formula	symmetry	case	theory	remark	result	experiment
BN	Fmm2	-	DFT (LDA)	-	min. optical phonon freq. at Γ (imag. as negative) 761.5 cm^-1	-
IrNiSi	F-43m	-	DFT-PBE	-	min. optical phonon freq. at Γ (imag. as negative) 182.7 cm^-1	-
CrNbSe4	P-6m2	-	DFT (LDA)	doubtful	min. optical phonon freq. at Γ (imag. as negative) 31.70 cm^-1	-
InAlSb2	R3m	-	DFT-PBE	-	min. optical phonon freq. at Γ (imag. as negative) 41.12 cm^-1	-
lead zirconium oxide (PbZrO$_3$)	No. 99	(001) plane strained biaxially by -2.25%, remaining dimensions unchanged	PET-MAD-S 1.6 (machine-learned potential)	-	min. optical phonon freq. at Γ (imag. as negative) -47.66 cm^-1	-
ordered Hf$_{0.5}$Zr$_{0.25}$Ti$_{0.25}$O$_2$	No. 115	(001) plane strained biaxially by +2.4%, remaining dimensions unchanged	DFT (LDA)	-	min. optical phonon freq. at Γ (imag. as negative) -230.4 cm^-1; mean clamped-ion dielectric constant 4.882	-
Pb2ZrTiO6	R3m	-	DFT-PBE	-	min. optical phonon freq. at Γ (imag. as negative) -45.70 cm^-1; mean clamped-ion dielectric constant 6.683; mean long-wavelength refractive index 2.585; birefringence n$_∥$ − n$_⊥$ relative to the optic axis -0.115	PbZr0.5Ti0.5O3 (alloy, P4mm): refractive index 2.54 (film, ellipsometry at 633 nm); PbZr0.5Ti0.5O3 (perovskite, P4mm): electronic permittivity 5.64 (film, spectroscopic ellipsometry)
wurtzite InN	No. 186	(11$\bar{2}$0) plane strained biaxially by -2.25%, remaining dimensions unchanged	GFN1-xTB (tight binding)	-	min. optical phonon freq. at Γ (imag. as negative) 64.94 cm^-1	-
wurtzite InSb	-	-	DFT (LDA)	-	min. optical phonon freq. at Γ (imag. as negative) 28.39 cm^-1	-
indium sulfide (InS)	-	sheet	WC	-	min. optical phonon freq. at Γ (imag. as negative) 40.62 cm^-1	-
hafnium tungsten vanadium oxide (HfW$_2$VO$_8$)	No. 10	-	MACE-MPA-0 (machine-learned potential)	-	min. optical phonon freq. at Γ (imag. as negative) -183.6 cm^-1	-
ordered In$_{0.5}$Al$_{0.5}$As$_{0.5}$P$_{0.5}$	No. 156	-	DFT (LDA)	-	min. optical phonon freq. at Γ (imag. as negative) 59.86 cm^-1	-
sodium lanthanum titanium oxide (NaLaTi$_2$O$_6$)	No. 123	-	MACE-MPA-0 (machine-learned potential)	-	min. optical phonon freq. at Γ (imag. as negative) -40.15 cm^-1	-
Li4AgBr5	R-3m	-	PET-MAD-S 1.6 (machine-learned potential)	-	min. optical phonon freq. at Γ (imag. as negative) 38.46 cm^-1	-
fluorite-type SrCl2	Fm-3m	+2% biaxial strain in the (001) plane, other dimensions held	DFT-PBE	-	min. optical phonon freq. at Γ (imag. as negative) 111.0 cm^-1; mean clamped-ion dielectric constant 2.825; mean long-wavelength refractive index 1.681; birefringence n$_∥$ − n$_⊥$ relative to the optic axis -0.004	unstrained SrCl2 (Fm-3m): electronic permittivity 2.86 (Lorentz-oscillator analysis of infrared reflectivity), refractive index 1.6
intermetallic Fe$_2$RuNi$_2$	No. 107	-	PET-OMat-S (machine-learned potential)	-	min. optical phonon freq. at Γ (imag. as negative) 107.5 cm^-1	-
Cl1 Ni3 P1 Sn2	No. 160	-	PET-OMat-S (machine-learned potential)	-	min. optical phonon freq. at Γ (imag. as negative) 83.93 cm^-1	-
SnSi3	P-3m1	-	DFT-PBEsol	-	min. optical phonon freq. at Γ (imag. as negative) 44.65 cm^-1	-
Sr2SnTiO6	Pmm2	-	DFT-PBE	-	min. optical phonon freq. at Γ (imag. as negative) -155.1 cm^-1; mean clamped-ion dielectric constant 4.846	-
B1 LiCl	-	(110) in-plane biaxial strain of +1.5%	DFT-PBEsol	-	min. optical phonon freq. at Γ (imag. as negative) 175.5 cm^-1; mean clamped-ion dielectric constant 3.052; mean long-wavelength refractive index 1.747	unstrained LiCl (Fm-3m): electronic permittivity 2.75, refractive index 1.662 (at 589 nm, 298 K)
hexagonal BaTiO3	P63/mmc	+1% uniaxial strain along [1-100]	rigid-ion Morse (force field)	-	min. optical phonon freq. at Γ (imag. as negative) 67.39 cm^-1	-
CuAu-ordered Ga$_{0.5}$Al$_{0.5}$As	-	(001) in-plane biaxial strain of -2%	DFT-PBE	-	min. optical phonon freq. at Γ (imag. as negative) 84.13 cm^-1	-
monoclinic InSe	C2/m	-	PBE+D3(BJ)	-	min. optical phonon freq. at Γ (imag. as negative) 50.55 cm^-1	-
ScBiTi2O6	P4/mmm, tetragonal	-	PET-OMat-S (machine-learned potential)	-	min. optical phonon freq. at Γ (imag. as negative) -226.0 cm^-1	-